First-principles data

With MACE-MPA-0 (machine-learned potential), we obtain for SnAl$_{5}$La$_{3}$O$_{14}$ (space group P321) a cell volume per atom of 13.0 Å3/atom.

Calculations on Co$_{3}$FeN$_{4}$ (space group P-43m) with DFT-LDA yield a cell volume per atom of 9.0 Å3/atom.

Calculations on OsScGe (space group P-62m) with SevenNet-l3i5 (machine-learned potential) yield a cell volume per atom of 16.3 Å3/atom.

Calculations on NiCr$_{2}$B$_{2}$ (space group Immm) with DFT (PBEsol) yield a cell volume per atom of 8.6 Å3/atom.

Calculations on MoAsP (space group P1) with r2SCAN meta-GGA yield a cell volume per atom of 15.9 Å3/atom.

Calculations on TiHf$_{3}$C$_{3}$N (space group Amm2) with r2SCAN meta-GGA yield a cell volume per atom of 11.7 Å3/atom.

With DFT (PBEsol), we obtain for D019 PtCo$_{3}$ a cell volume per atom of 11.7 Å3/atom.

With optB86b-vdW, we obtain for θ-TaN (space group P-6m2) a cell volume per atom of 10.8 Å3/atom. Measurements on it find a volume of 10.78 Å³/atom (diffraction).

Calculations on Ti5In (space group Cmmm) with DFT (PBEsol) yield a cell volume per atom of 17.3 Å3/atom.

With PET-OMAD-S (machine-learned potential), we obtain for Sc$_{3}$CaLi$_{4}$ (space group Cmmm) a cell volume per atom of 22.3 Å3/atom.

With SOGGA, we obtain for CrRu5 (space group P1) a cell volume per atom of 12.9 Å3/atom.

Calculations on VTl$_{2}$F$_{6}$ (space group Fm-3m) with PET-OMat-S (machine-learned potential) yield a cell volume per atom of 18.8 Å3/atom.